Simulation summary

Cu<sub>3</sub>AgBi<sub>2</sub>O<sub>6</sub> (P2<sub>1</sub>/c) was studied in hybrid DFT (HSE06), where its average volume per atom equals 14.0 Å^3/atom.
CoNiCu<sub>2</sub> (R3m) was studied in DFT (r2SCAN), where its average volume per atom equals 11.1 Å^3/atom.
Within PET-OMat-S (machine-learned potential), Zn<sub>3</sub>CdHg<sub>2</sub>S<sub>6</sub> (P1) is found to have an average volume per atom of 23.2 Å^3/atom.
Within SevenNet-0+D3(BJ) (machine-learned potential), ordered MgHf<sub>0.5</sub>Ti<sub>0.5</sub>O<sub>3</sub> (R3) is found to have an average volume per atom of 10.8 Å^3/atom.
Within DFT (PBEsol), AlGeO3 (P-31m) is found to have an average volume per atom of 11.7 Å^3/atom.
Within rVV10, Sn<sub>3</sub>ZnO<sub>4</sub> (Amm2) is found to have an average volume per atom of 18.4 Å^3/atom.
Within DFT (r2SCAN), Al<sub>8</sub>PNAs<sub>2</sub>Bi<sub>2</sub>Sb<sub>2</sub> (Pm) is found to have an average volume per atom of 25.1 Å^3/atom.
Bi3SbS2Se2Te2 (Pm) was studied in r2SCAN+D3(BJ), where its average volume per atom equals 29.8 Å^3/atom.
Within DFT (r2SCAN), Ga<sub>2</sub>BN<sub>2</sub>P (Imm2) is found to have an average volume per atom of 11.6 Å^3/atom.
Mg<sub>6</sub>Ga<sub>5</sub>Al (Immm) was studied in MACE-MPA-0 (machine-learned potential), where its average volume per atom equals 19.3 Å^3/atom.
Fe<sub>3</sub>Pt<sub>5</sub>CoNi (Pm) was studied in EAM (force field), where its average volume per atom equals 12.8 Å^3/atom.
Cu2Al2TeSeS2 (P1) was studied in DFT (r2SCAN), where its average volume per atom equals 21.2 Å^3/atom.
monoclinic YMn₃Al₂Ga₂O₁₂ (#12) was studied in hybrid DFT (HSE06) (remark: not the ground state), where its average volume per atom equals 9.5 Å^3/atom.
CaLa<sub>2</sub>ZrO<sub>6</sub> (P2<sub>1</sub>/c) was studied in DFT (PBEsol), where its average volume per atom equals 14.3 Å^3/atom.
Within PET-OMat-S (machine-learned potential), ordered Cd<sub>0.6</sub>Hg<sub>0.4</sub>S (Imm2) is found to have an average volume per atom of 26.5 Å^3/atom.
Within DFT-LDA, Ba<sub>3</sub>Bi<sub>2</sub> (P-3m1) is found to have an average volume per atom of 43.4 Å^3/atom.
Within DFT (r2SCAN), YScAu<sub>2</sub>Ge<sub>2</sub> (P3m1) is found to have an average volume per atom of 19.8 Å^3/atom.
Within SevenNet-0 (machine-learned potential), LaNi<sub>2</sub>In (R-3m) is found to have an average volume per atom of 20.2 Å^3/atom.
Within MACE-MPA-0 (machine-learned potential), ordered YSc<sub>0.5</sub>In<sub>0.5</sub>N<sub>2</sub> (Pmm2) is found to have an average volume per atom of 13.6 Å^3/atom.
Within BEEF-vdW, PbBi<sub>2</sub>S<sub>4</sub> (R-3m) is found to have an average volume per atom of 28.4 Å^3/atom. In experiments on PbBi2S4 (Pnma), the volume is 24.86 Å³/atom (diffraction).
Within DFT (PBEsol), CaMg<sub>4</sub>Ge<sub>3</sub> (P4/mmm) is found to have an average volume per atom of 21.7 Å^3/atom.
BaSi<sub>2</sub> (P6/mmm) was studied in r2SCAN+SOC, where its average volume per atom equals 25.0 Å^3/atom. Experiment gives BaSi2 (P6/mmm) a volume of 26.87 Å³/atom (diffraction).
Within DFT (PBEsol), Hf3NbO (R-3m) is found to have an average volume per atom of 17.1 Å^3/atom.
Ti<sub>2</sub>TaMn (P4/mmm) was studied in MACE-MPA-0 (machine-learned potential), where its average volume per atom equals 15.3 Å^3/atom.
Within DFT (PBEsol), RuNi<sub>4</sub>Pd (P4/mmm) is found to have an average volume per atom of 11.6 Å^3/atom.
Within MEAM (force field), PtCu2 (I41/amd) is found to have an average volume per atom of 13.0 Å^3/atom.
Hf2ZnC (Cmcm) was studied in PET-MAD-S 1.6 (machine-learned potential), where its average volume per atom equals 15.4 Å^3/atom.
RbCo<sub>3</sub>O<sub>6</sub> (C2/m) was studied in DFT (r2SCAN), where its average volume per atom equals 13.5 Å^3/atom.
Within DFT (PBEsol), La4N2O (R-3m) is found to have an average volume per atom of 20.5 Å^3/atom.
Within MACE-MPA-0+D3(BJ) (machine-learned potential), ordered Sb<sub>2</sub>Se<sub>0.5</sub>Te<sub>2.5</sub> (P2/m) is found to have an average volume per atom of 30.6 Å^3/atom.
Within MACE-MPA-0 (machine-learned potential), W2RuNi (I4/mmm) is found to have an average volume per atom of 14.2 Å^3/atom.
Within SOGGA11, Y2Fe2In (P2/m) is found to have an average volume per atom of 22.0 Å^3/atom.